crystal  space group  case  functional  remark  result  measured
yttrium orthoniobate  P2/c  N-for-O substitution (NO) (4-fold site), N doping level: 12.5%  HSE06@PBE  -  theoretical largest spacing between adjacent energy levels near the Fermi level 2.194 eV; theoretical HOMO-LUMO gap 1.485 eV; net spin magnetic moment per cell 1 Bohr magnetons; largest on-site spin moment 0.225 Bohr magnetons  undoped YNbO4 (C2/c): band gap 4.4 eV (transmittance)
Bi2SnZn  R3m  neutral Sn-site vacancy (VSn), 28 atoms per supercell  WC  -  electronic density of states near the Fermi level (within about 0.4 eV) 0.372 states/eV per atom  -
W4SeTe7  Pm  neutral Se on the Te site (SeTe) (site 2 of 7), vs. pure elements, 24 atoms/cell  MACE-MPA-0 (machine-learned potential)  doubtful: it includes the strain energy of another functional's geometry  defect formation enthalpy ΔHf -0.55 eV  -
InCsTe3  P21/c  (0 1 0)-oriented surface, thickness t = 6.6 Å  DFT-PBEsol  -  surface energy σ 0.12 J m-2  -